{"formula": "Sr₂TiGeO₆", "sg": "Fm-3m, cubic", "xc": "DFT (PBEsol)", "energy of formation [eV per atom]": -2.9}
{"formula": "rock-salt erbium monosulfide", "xc": "DFT (r2SCAN)", "remark": "not the ground state; doubtful: it includes the strain energy of another functional's geometry", "energy of formation [eV per atom]": -2.1}
{"formula": "ordered PbSi₁.₅Ge₁.₅C", "sg": "R3m, rhombohedral", "xc": "DFT (LDA)", "remark": "doubtful: it includes the strain energy of another functional's geometry", "energy of formation [eV per atom]": 0.5}
{"formula": "GaAl₅N₆", "sg": "P31m, trigonal", "xc": "SevenNet-l3i5 (machine-learned potential)", "energy of formation [eV per atom]": -1.3}
{"formula": "ordered Cd₀.₅Zn₀.₅S", "sg": "P3m1, trigonal", "xc": "PBEsol+D3(BJ)", "energy of formation [eV per atom]": -0.7}
{"formula": "zinc metasilicate (ZnSiO₃)", "sg": "C2/m, monoclinic", "xc": "DFT (PBE)", "energy of formation [eV per atom]": -2.0, "experimental value": "ZnSiO3 (phase not stated): formation enthalpy = -294.6 kcal/mol (298 K)"}
{"formula": "SnPbSi₂O₈", "sg": "Pm, monoclinic", "xc": "DFT (PBEsol)", "energy of formation [eV per atom]": -1.9}
{"formula": "Zn4InScO7", "sg": "P63/mmc", "xc": "DFT (LDA)", "remark": "doubtful: it includes the strain energy of another functional's geometry", "energy of formation [eV per atom]": -2.1}
{"formula": "SrPbO3", "sg": "Pm-3m", "xc": "DFT (PBEsol)", "energy of formation [eV per atom]": -1.7, "experimental value": "SrPbO3 (Pnma): formation enthalpy = -1.968 eV/atom (powder, 298.15 K, isoperibol solution calorimetry in 6M HCl)"}
{"formula": "SbVO4", "sg": "Cmmm", "xc": "DFT (PBEsol)", "energy of formation [eV per atom]": -1.8}
{"formula": "HGaO2", "sg": "P213", "xc": "DFT (PBEsol)", "energy of formation [eV per atom]": -1.6, "experimental value": "HGaO2 (Pnma): formation enthalpy = -705.1 kJ/mol, or -1.827 eV/atom (powder, from solubility measurements and heat-capacity entropy)"}
{"formula": "K₂AuScCl₆", "sg": "Fm-3m, cubic", "xc": "DFT (PBEsol)", "energy of formation [eV per atom]": -1.6}
{"formula": "ordered Ba₀.₅Sr₀.₅F₂", "sg": "P4/mmm, tetragonal", "xc": "DFT (PBE)", "energy of formation [eV per atom]": -3.9}
{"formula": "CoNi₂AgAl₄", "sg": "Pmmm, orthorhombic", "xc": "DFT (PBEsol)", "energy of formation [eV per atom]": -0.5}
{"formula": "C₂SiN₄", "sg": "Pm, monoclinic", "xc": "SevenNet-l3i5+D3(BJ) (machine-learned potential)", "energy of formation [eV per atom]": 0.1}
{"formula": "TiNbCSi", "sg": "R3m", "xc": "DFT (PBE)", "remark": "doubtful: it includes the strain energy of another functional's geometry", "energy of formation [eV per atom]": -0.6}